Simulation summary

Formula, Symmetry, System, Functional, Remark, Result, experiment
Cs2TeI6 (cesium hexaiodotellurate(IV)), "Fm-3m, #225", structure relaxed with r2SCAN+rVV10, CAM-B3LYP, -, calculated energy band gap 3.87 eV, "band gap 1.5 eV (powder, 300 K, UV-vis absorption)"
Mn3O4 (trimanganese tetroxide), "I4_1/amd, #141", -, r2SCAN meta-GGA, -, atomization energy per atom 5.08 eV per atom, cohesive energy 3226.6 kJ/mol (enthalpy of atomisation at 298 K)
cubic perovskite rubidium calcium trifluoride, -, -, AM05, -, mean atomic volume 17.9 Å3/atom, volume 17.56 Å³/atom (diffraction)
alpha-SnSe, Pnma, -, BLYP, it relaxed far from the starting structure, mean atomic volume 36.3 Å3/atom, SnSe (Fm-3m): volume 27.27 Å³/atom (diffraction)
α-tellurium(IV) oxide, "P4_12_12, #92", -, HSE06+D3, -, ε_s 20.4, "static permittivity 23.4 (single crystal, 298 K)"
beta-magnesium molybdate, -, -, optB86b-vdW, -, formation energy per atom -2.45 eV per atom, formation enthalpy -329.9 kcal/mol (298 K)
cristobalite-like boron orthophosphate, -, -, optB88-vdW, -, mean atomic volume 10.5 Å3/atom, volume 10.38 Å³/atom (diffraction)
beta-gallium monosulfide, "P6_3/mmc, #194", -, HSE06 hybrid DFT, -, formation energy per atom -0.75 eV per atom, formation enthalpy -50 kcal/mol (298 K)